{"compound": "orthorhombic La2AsTe", "space_group": "No. 67", "method": "PET-MAD-S 1.6 (machine-learned potential)", "incompressibility [GPa]": 57}
{"compound": "hexagonal LaFe2Si", "space_group": "No. 194", "method": "HSE06", "remark": "doubtful: the cell isn't fully relaxed", "isotropic aggregate VS [km s⁻¹]": 2.512, "Debye temperature ΘD from the average sound velocity [K]": 306.7}
{"compound": "SiSe2", "space_group": "P21/c", "method": "r2SCAN", "density [g/cc]": 3.854, "mean nearest-neighbor separation [angstrom]": 2.289, "a [angstrom]": 7.845, "b [angstrom]": 8.001, "lattice parameter c [angstrom]": 15.69, "cell angle beta (conventional cell) [degrees]": 102.4, "experiment": "SiSe2 (phase not stated): density 3.665 g/cm³"}
{"compound": "rhombohedral MgSc2SiSe6", "space_group": "No. 148", "method": "HSE06", "theoretical bandgap [eV]": 1.36}
{"compound": "C9H3Cl2NO2S", "space_group": "C2/c", "system": "at 1.5 GPa", "method": "rVV10", "theoretical bandgap [eV]": 2.53}
{"compound": "orthorhombic AlCoSe3", "space_group": "No. 36", "method": "PBEsol", "volume [Å³/atom]": 18.0}
{"compound": "cubic SrSnS3", "space_group": "No. 221", "method": "WC", "theoretical bandgap [eV]": 0.00}
{"compound": "FePd3Ni4", "space_group": "Immm", "method": "r2SCAN", "density of states N(E) averaged over approximately EF ± 0.2 eV [states/eV per atom]": 0.960, "spin polarization ratio near the Fermi energy [%]": -78.03, "maximum spin magnetic moment on a single atom [Bohr magnetons]": 3.396}
{"compound": "rhombohedral Lu6UO12", "space_group": "No. 148", "method": "HISS", "theoretical lowest direct band-gap energy E_dir [eV]": 4.558}
{"compound": "orthorhombic Zr2Fe2Ir4CoNi3Ga4", "space_group": "No. 42", "method": "r2SCAN", "net magnetic moment μ [Bohr magnetons per atom]": 0.48}
{"compound": "orthorhombic FeAs3O7", "space_group": "No. 20", "method": "r2SCAN", "remark": "not the ground state; doubtful: it relaxed to a cell whose proportions differ from the given one's by over 8%", "theoretical bandgap [eV]": 0.52}
{"compound": "orthorhombic hafnium oxide", "space_group": "No. 60", "system": "uniaxial [001] strain of +0.75%", "method": "HSE06", "theoretical lowest direct band-gap energy E_dir [eV]": 6.422, "ΔE vs. the undeformed cell [meV per atom]": 0.446, "σ (uniaxial, tension positive) [GPa]": 1.788, "experiment": "unstrained HfO2 (monoclinic, P21/c): smallest direct gap 5.61 eV (powder, 300 K, diffuse reflectance)"}